Computed values

We ran PBEsol on Ti3InZn2 (P4/mmm) and found that its resistivity–mean free path product in the basal plane is 8.444 10⁻¹⁶ Ω m², its ρ_0λ along c is 24.49 10⁻¹⁶ Ω m², its Poisson's ratio (Hill) is 0.298, its v_L (polycrystal) is 5.334 km/s, its polycrystalline transverse sound velocity is 2.863 km/s and its Debye temperature derived from elastic moduli is 377.4 K.

When FePd (Fddd) is calculated with BEEF-vdW, the electronic DOS in a window of about ±0.4 eV centered on the Fermi energy is 1.056 states/eV per atom, the spin polarization ratio near the Fermi energy is -74.46 % and the largest on-site spin moment is 3.001 Bohr magnetons. In experiments on FePd (CuAu type, P4/mmm), the ordered moment is 2.9 μB (for Fe, ordered state).

When InGa3AlP5 (Imm2) is calculated with PET-OMat-S (machine-learned potential) (remark: without LO-TO splitting), the top zone-centre optical mode is 438 cm^-1.

When HfMnPtRh (F-43m) is calculated with PBEsol, the net magnetization is 1.09 μB/atom.

When AgMg2GaS4 (I-42m) is calculated with PET-OMat-S (machine-learned potential), the formation energy is -0.97 eV per atom.

When W2VSi2Ge (Cmmm) is calculated with MACE-MPA-0 (machine-learned potential), the formation energy is 0.08 eV per atom.

When Mg2ZnN2 (I4/mmm) (at 16 GPa) is calculated with r2SCAN, the volume change is -10.06 %.

We ran r2SCAN on Ba2SrMg (P4/mmm) (lattice parameters set to Ba2SrZn values) (remark: doubtful) and found that its average electron speed at the Fermi level is 2.486 10⁵ m/s.

We ran DD-r2SCANH on Cs4Cu4Te3Se (Cm) (uniaxial strain ∥ [100]: -3%) and found that its calculated E_g^dir is 3.378 eV.

When Ba2LaNbO6 (I4/m) (uniaxial ε_[100] = +1.6%, ε_⊥ = 0) is calculated with PBEsol, the strain energy E_s is 2.227 meV atom⁻¹ and the σ (uniaxial, tension positive) is 2.779 GPa.

When Ga3NPSb (P3m1) (external pressure of 2 GPa) is calculated with mBEEF, the average volume per atom is 19.3 Å3/atom.

We ran PBEsol on Zn5Se4Te (Imm2) and found that its average volume per atom is 23.4 Å3/atom.

We ran r2SCAN on Sr2Cr3As2O2 (I-4m2) (at 4 GPa) and found that its volume change is -5.030 %.

We ran r2SCAN on CdZn4STe4 (I-4) and found that its minimum optical phonon frequency ω_min at the Γ point (imaginary modes negative) is 58.23 cm^-1, its mean high-frequency relative permittivity is 7.505 and its zero-frequency electronic refractive index (directional average) is 2.740.

When TaPd (P4/nmm) ((001) biaxial strain, ε = -1.5%) is calculated with HSE06, the calculated band gap is 0.00 eV.

When Pd2CuIn (P4/mmm) is calculated with PBEsol, the resistivity–mean free path product in the basal plane is 21.84 10⁻¹⁶ Ω m² and the ρ_0λ along c is 12.48 10⁻¹⁶ Ω m².

When Y2S3 (C2/m) (lattice parameters set to Sc2S3 values) is calculated with PBEsol (remark: without LO-TO splitting), the top zone-centre optical mode is 396 cm^-1.

When TiPt6Pd (P4/mmm) (+2% biaxial strain in the (001) plane) is calculated with EAM (force field) (remark: without LO-TO splitting), the top zone-centre optical mode is 238 cm^-1.

We ran r2SCAN on Y2Si2CN6 (Immm) and found that its calculated density is 3.104 g/cc, its ⟨d_NN⟩ is 1.645 angstrom, its unit-cell edge length a is 3.321 angstrom, its b is 5.867 angstrom, its c lattice constant is 18.12 angstrom and its average distance between C and its 2 nearest neighbours is 1.229 angstrom.

When HfPtS2Se2 (C2/m) is calculated with r2SCAN+rVV10, the formation energy is -0.97 eV per atom.

We ran GW (G0W0@r2SCAN) on Sb3O4Br (P4/mmm) and found that its calculated E_g^dir is 2.166 eV and its median optical transition energy is 6.264 eV.

We ran PBEsol on Ti2TaGe3 (Pmmm) (remark: without LO-TO splitting) and found that its top zone-centre optical mode is 278 cm^-1.

When Co2NiGe2 (R3m) is calculated with r2SCAN (remark: without LO-TO splitting), the top zone-centre optical mode is 280 cm^-1.

We ran PBEsol on Nb4SiGeC2 (P-6m2) and found that its formation energy is -0.64 eV per atom.

We ran HSE06 on Ba2YAuO6 (Fm-3m) (remark: doubtful) and found that its direction-averaged hole mass m_h (harmonic mean) is 1.379 m0.

When PbMg2CdTeSSe2 (P1) is calculated with HSE06, the calculated band gap is 2.28 eV.

We ran LDA on MnFe3Ni2Ge2 (Fmmm) and found that its net magnetization is 1.10 μB/atom.

When InGaAl2N4 (R-3m) (external pressure of 5 GPa) is calculated with AK13, the calculated band gap is 3.12 eV.

We ran HSE06 on AlAsO4 (I-4) and found that its formation energy is -2.12 eV per atom. In the lab, AlAsO4 (P3121) shows a formation enthalpy of -1431.1 kJ/mol (298.15 K).

We ran N12 on AlB2-type WB2 (P6/mmm) and found that its average volume per atom is 8.8 Å3/atom. Experiment gives it a volume of 8.03 Å³/atom (diffraction).

We ran LDA on VC2 (P6/mmm) (on the lattice of VB2) and found that its net magnetization is 0.00 μB/atom.

We ran PBEsol on ZrPd2O6 (P-31m) and found that its formation energy is -1.40 eV per atom.